Calculated properties

When rhombohedral Ga$_3$B$_2$P$_3$Sb$_2$ [R3m] (at 2 gigapascals) is calculated with PET-OMAD-S (machine-learned potential), the volume is 19 Å³/atom.
We ran MACE-MPA-0 (machine-learned potential) on monoclinic Ti$_3$PdSi$_4$ [Pm] and found that its shear modulus (Hill average) is 46.42 GPa and its Young's modulus (Hill average) is 123.7 GPa.
In the lab, Sr (Fm-3m) shows a bulk modulus of 12 GPa (fcc). We ran GGA-PBEsol on cubic Sr (strontium) [Fm$\bar{3}$m] and found that its bulk modulus is 13 GPa.
We ran DFT-LDA on orthorhombic SiGe$_7$ [Pmm2] and found that its formation energy is 0.0 eV/atom.
We ran PBE+D3(BJ) on trigonal Cu$_2$CdSnO$_4$ [P$\bar{3}$m1] and found that its lattice constant a is 3.277 Å, its lattice constant c is 11.11 Å, its density is 6.784 g/cm³ and its mean distance to the nearest neighbour is 2.124 Å.
We ran GGA-PBEsol on ZrTiSi2 [Pmmm] (remark: without LO-TO splitting) and found that its highest zone-center phonon frequency is 374 cm-1.
We ran GFN1-xTB (tight binding) on monoclinic Ir$_7$Ni [C2/m] (+2.4% equibiaxial strain in (100), other strain components zero) and found that its energy relative to the unstrained cell is 23.63 meV/atom and its mean in-plane stress, positive in tension is 8.751 GPa.
In experiments on CdGa2Te4 (I-4), the highest zone-centre phonon is 234 cm⁻¹ (Raman scattering). When defect chalcopyrite cadmium gallium telluride is calculated with DFT-LDA (remark: without LO-TO splitting), the highest zone-center phonon frequency is 222 cm-1.